First-principles data

crystal & symmetry & system & measured & method & remark & atomic volume [Å3/atom] \\
\hline
calcium ferrite-type CaAl$_2$O$_4$ & Pnma, no. 62 & biaxially strained by +3% in the (001) plane & unstrained CaAl2O4 (P21/c): volume = 12.76 Å³/atom (diffraction) & DFT (PBEsol) & - & 9.8 \\
ZrNH & P4/nmm, no. 129 & - & - & DFT (PBEsol) & - & 11.3 \\
In2ZnSnSe4 & I-42m & - & - & MS-PBEl & - & 27.7 \\
ordered Mg$_{0.25}$Zn$_{0.75}$S & R3m, no. 160 & - & - & HSE06 hybrid DFT & - & 20.6 \\
CaCoGe & P4/nmm & at 9 GPa & - & SevenNet-l3i5 (machine-learned potential) & - & 17.1 \\
ordered Sr$_{0.8}$Ca$_{0.2}$O & I4/m, no. 87 & - & - & B1WC & - & 16.1 \\
B1 ScSe & - & - & volume = 20.09 Å³/atom (diffraction) & rSCAN & - & 20.4 \\
Sn$_4$H$_6$Cl$_{10}$Si$_4$ & P$\bar{1}$, no. 2 & - & - & HSE06+D3 & - & 27.6 \\
intermetallic Ru$_4$Rh$_2$NiAl$_7$ & C2/m, no. 12 & pressure: 3 GPa & - & r2SCAN meta-GGA & - & 12.8 \\
sodium cerium nitride (Na$_2$CeN$_2$) & P$\bar{3}$m1, no. 164 & - & - & r2SCAN meta-GGA & - & 15.1 \\
sodium lithium silver iodide (NaLi$_2$AgI$_4$) & I$\bar{4}$2m, no. 121 & - & - & DFT (PBEsol) & - & 34.9 \\
In$_5$Ga$_2$PSb$_6$ & R3m, no. 160 & biaxially strained by -2% in the (0001) plane & - & vdW-DF2 & - & 35.3 \\
intermetallic MoPt$_3$ & Pm$\bar{3}$m, no. 221 & biaxially strained by -1.5% in the (001) plane & - & HSE06 hybrid DFT & doubtful & 15.1 \\
mercury telluride (HgTe) & P6$_3$/mmc, no. 194 & pressure: 1 GPa & HgTe (F-43m) at ambient pressure: volume = 33.85 Å³/atom (diffraction) & optPBE-vdW & - & 35.9 \\
calcium cadmium niobium oxide (CaCdNb$_4$O$_{12}$) & C2/m, no. 12 & - & - & HSE06 hybrid DFT & - & 13.0 \\
Cs2RbCoO6 & Fm-3m & - & - & PET-OMat-S (machine-learned potential) & - & 19.9 \\
Ge7Si4C3 & R3m & - & - & r2SCAN meta-GGA & - & 17.2 \\
ScMnAsO & P4/nmm, no. 129 & 90° spiral magnetic order & - & DFT (PBEsol) & - & 13.9 \\
palladium indium mercury selenide (Pd$_{10}$InHgSe$_2$) & I4/mmm, no. 139 & biaxially strained by +2% in the (001) plane & - & DFT (PBEsol) & - & 16.4 \\
C$_{18}$H$_{10}$F$_6$ & P$\bar{1}$, no. 2 & pressure: 2 GPa & C18H10F6 (P-1) at ambient pressure: volume = 10.45 Å³/atom (183 K, diffraction) & r²SCAN+D3(BJ) & - & 8.9 \\
Pb2FeTaO6 & Pmm2 & +1% uniaxial strain along [001] & - & DFT (PBEsol) & not the ground state & 12.7 \\
SrCa3Ir2Ag2N2 & Cmmm & - & - & r²SCAN+SOC & - & 20.0 \\
ZrHfSe$_2$Te$_2$ & P2/m, no. 10 & - & - & rev-vdW-DF2 & - & 28.3 \\
Li$_4$HF$_3$ & Pm$\bar{3}$m, no. 221 & [111] axis strained uniaxially by +0.75% & - & r2SCAN meta-GGA & - & 7.9 \\